Simulation summary

HFeO2 (Cmcm), started as C2/m | DFT-PBE | density of states within about 0.2 eV of the Fermi energy: 0.527 states/eV per atom | spin polarisation of the electronic states near the Fermi level: -46.32 % | largest atomic spin magnetic moment: 3.697 μ_B [experiment: HFeO2 (Pnma): ordered moment 3.8 μB (powder, for Fe, quoted from Bocquet and Kennedy)]
ordered FeSn₀.₂₅Si₀.₇₅ (R3, no. 146) | DFT-PBE | density of states within about 0.2 eV of the Fermi energy: 0.837 states/eV per atom | spin polarisation of the electronic states near the Fermi level: -74.32 % | largest atomic spin magnetic moment: 1.512 μ_B
Ti-Cu compound TiCu (P3m1, no. 156), same cell size and shape as AlCu | vdW-DF-C09 | density of states within about 0.2 eV of the Fermi energy: 0.945 states/eV per atom
Hf₂CO₂ (I4/mmm, no. 139) | r2SCAN+D3(BJ) (remark: doubtful) | density of states within about 0.2 eV of the Fermi energy: 0.043 states/eV per atom